Compound & Symmetry & measured & Functional & Result \\
\hline
ZnBe$_{4}$Te$_{5}$ & Cmc2$_{1}$ & - & HSE & calculated direct band gap 3.16 eV; calculated band gap including spin-orbit coupling 2.45 eV \\
W2SeS3 & Pnma & - & HSE & calculated direct band gap 2.06 eV; calculated band gap including spin-orbit coupling 1.64 eV \\
Be5Ge2Si3N10 & C222 & - & r²SCAN & calculated direct band gap 3.95 eV \\
SnTe & Pnma & SnTe (NaCl type, Fm-3m): band gap 0.18 eV (at L); SnTe (rock salt, Fm-3m): band gap 0.18 eV & HSE & calculated direct band gap 0.94 eV; calculated band gap including spin-orbit coupling 0.37 eV \\
Be3ScN3 & P63/mmc & - & HSE & calculated direct band gap 3.61 eV \\
KSi$_{2}$P$_{3}$ & C2/c & - & HSE & calculated direct band gap 1.76 eV \\
Pb$_{2}$UO$_{5}$ & Pbcn & - & HSE06+D3 & calculated direct band gap 3.10 eV; ρ 8.74 g cm⁻³ \\
LiCaLaWO$_{6}$ & P$\bar{1}$ & - & HSE & calculated direct band gap 4.83 eV \\
LiCu$_{3}$Si$_{2}$O$_{6}$ & C2/m & - & HSE & calculated direct band gap 3.27 eV; ρ 5.19 g cm⁻³; formation energy ΔE$_{cp}$ relative to the most competing phases 69 meV per atom \\
Mn$_{2}$TiO$_{5}$ & Cmc2$_{1}$ & - & HSE & calculated direct band gap 2.68 eV; ρ 4.36 g cm⁻³; formation energy ΔE$_{cp}$ relative to the most competing phases 45 meV per atom \\
K7In7Al2S16 & P1 & - & HSE & calculated direct band gap 2.94 eV \\
Ba$_{2}$CrS$_{4}$ & P2$_{1}$/m & - & HSE & calculated direct band gap 1.97 eV; calculated band gap including spin-orbit coupling 1.85 eV \\
ordered BSe$_{0.5}$S$_{0.5}$ & R3m & - & HSE & calculated direct band gap 4.08 eV \\
MgAl$_{4}$GeN$_{6}$ & Pmn2$_{1}$ & - & HSE & calculated direct band gap 4.97 eV; calculated band gap including spin-orbit coupling 4.97 eV \\
Ge$_{3}$As$_{2}$Te$_{6}$ & R$\bar{3}$m & - & HSE & calculated direct band gap 0.51 eV; calculated band gap including spin-orbit coupling 0.25 eV \\
CoMgO₆Ti₂ & R3 & - & HSE & calculated direct band gap 4.06 eV; ρ 4.47 g cm⁻³; formation energy ΔE$_{cp}$ relative to the most competing phases 5 meV per atom \\
Cs$_{2}$RbAl$_{2}$AsSe$_{3}$ & P2$_{1}$/m & - & HSE & calculated direct band gap 2.55 eV; calculated band gap including spin-orbit coupling 2.51 eV \\
SbO(AsO$_{4}$) & P4/n & - & HSE & calculated direct band gap 4.00 eV; calculated band gap including spin-orbit coupling 3.54 eV \\
C3HB2N2 & P-3m1 & - & HSE & calculated direct band gap 4.18 eV \\
KCuHfTe$_{3}$ & Cmcm & - & HSE & calculated direct band gap 0.31 eV; calculated band gap including spin-orbit coupling 0.12 eV \\
Rb2TeSe3 & P213 & - & HSE & calculated direct band gap 2.31 eV \\